Simulation summary

At the GGA-PBEsol level, Zn substituting for Si (site 2 of 2) in TiRu5Si4 (P4/mmm) (1 in 16) shows an electronic density of states near the Fermi level (within about 0.4 eV) of 0.250 states/eV per atom. At the HSE level, Ba2AuP (R3m, rhombohedral) shows a calculated Eg (direct) of 1.457 eV. At the HISS level, Cu3PS4 (Pmn21, orthorhombic) shows a calculated width of the largest electronic gap close to EF of 3.101 eV and a calculated HOMO-LUMO energy gap ΔEHL of 3.101 eV. At the r²SCAN level, selenium incorporated on the arsenic sublattice (Se_As) in ordered AlP0.75As0.125Sb0.125 (Amm2, orthorhombic) (1 of 4 replaced) shows a lattice parameter a of 7.897 Å, a cell length b of 7.909 Å, a c of 11.15 Å, a mean dopant-site bond length (CN = 4) of 2.503 Å and a relative variation of the volume per atom of -0.234 %. At the r²SCAN level, CdSn5Te5S (Cm, monoclinic) shows an E_form of -0.30 eV atom⁻¹. According to MACE-MPA-0 (machine-learned potential), RbK2PtO4 (I-4m2, tetragonal) has a frequency of the lowest Γ-point optical mode (negative values denote imaginary frequencies) of 62.67 cm⁻¹. At the r²SCAN level, the (010) surface plane of NbP2 (C2/m, monoclinic) (8.1 Å slab) (remark: doubtful) shows an E_vac − EF of 4.53 eV. At the r²SCAN+rVV10 level, a two-dimensional (2D) nanosheet of PtSn2Nb2S10 (Cm, monoclinic) (layer count 1) shows an E_form of -0.72 eV atom⁻¹. Measurements on TaSe2 (P63/mmc) find a work function of 5.5 eV (film, 4 layers, in-situ ultraviolet photoemission). According to r²SCAN+D3(BJ), a two-dimensional (2D) nanosheet of TaSe2 (P-6m2, hexagonal) (3L) (remark: doubtful: the cells may differ in a second way, such as a distortion that only some of them made, so their differences needn't come from the stated change) has an E_vac − EF of 5.58 eV. According to r²SCAN, BaPdSnSi2 (I4mm, tetragonal) has a lattice parameter a of 4.621 Å and a c of 10.56 Å. According to HSE, the (101) surface plane of YMn2Ga4 (I4/mmm, tetragonal) (4.0 Å slab) has a calculated E_gap of 0.00 eV. According to BEEF-vdW, bromine incorporated on the selenium sublattice (Br_Se) (site 2 of 3) in ordered PtSe1.2Te0.8 (P-1, triclinic) (1 of 12 replaced) has an electronic density of states near the Fermi level (within about 0.4 eV) of 0.392 states/eV per atom. At the HSE level, scandium incorporated on the calcium sublattice (Sc_Ca) in Sr3Ca3SnS8 (R-3m, rhombohedral) (1 of 6 replaced) shows a calculated width of the largest electronic gap close to EF of 1.534 eV and a calculated HOMO-LUMO energy gap ΔEHL of 0.000 eV. According to PBEsol+DMFT, KCu2NbSe4 (Pm, monoclinic) has a largest persistent d-electron local moment in the paramagnet of 0.035 Bohr magnetons and a largest instantaneous d-shell moment m_inst of 1.678 Bohr magnetons. At the optB86b-vdW level, Hf2SnSe6 (C2/m, monoclinic) (remark: doubtful: it includes the strain energy of another functional's geometry) shows an E_form of -0.99 eV atom⁻¹. Experimentally, undoped Cd4HgTe5 (alloy, F-43m) has a band gap of 1.05 eV (300 K, optical transmission). At the HSE level, a neutral Hg-on-Cd antisite (site 1 of 2) in Cd4HgTe5 (I-4m2) (30-atom cell) shows a calculated width of the largest electronic gap close to EF of 1.024 eV and a calculated HOMO-LUMO energy gap ΔEHL of 1.024 eV. According to GGA-PBEsol, the (10-11) surface plane of Sm2O2S (P-3m1, trigonal) (8.9 Å slab) has an E_surf of 1.37 J m-2. At the HISS level, Ti6CN2O3 (P-1, triclinic) shows an electronic density of states near the Fermi level (within about 0.4 eV) of 0.306 states/eV per atom. According to r²SCAN, a neutral chlorine monovacancy (V_Cl) (site 3 of 3) in RbCrCl3 (C2/c, monoclinic) (calculated in a cell of 40 atoms) (remark: not the ground state) has a mean outward displacement of first-shell atoms from the defect site of 0.363 Å and a largest host-atom relaxation distance of 0.555 Å. According to HSE, a neutral lanthanum monovacancy (V_La) (site 3 of 3) in La8GeSe7 (I4/mmm, tetragonal) (calculated in a cell of 32 atoms) has an electronic density of states near the Fermi level (within about 0.4 eV) of 0.378 states/eV per atom. At the N12 level, Ti2MoCu (Fm-3m, cubic) shows an electronic density of states near the Fermi level (within about 0.4 eV) of 0.848 states/eV per atom. In the lab, La2NiRuO6 (P21/c) shows a = 5.569, b = 5.598 Å (diffraction, on the paper's own axes). According to r²SCAN, La2NiRuO6 (P21/c) has a lattice parameter a of 5.537 Å, a cell length b of 5.617 Å and a c of 9.609 Å. At the HSE level, MnCo3 (R-3m, rhombohedral) shows a calculated E_gap of 0.00 eV. In experiments on GdF3 (Pnma), the formation enthalpy is -1699 kJ/mol (orthorhombic, 298 K). According to r²SCAN, β-YF3-type GdF3 has an E_form of -4.41 eV atom⁻¹.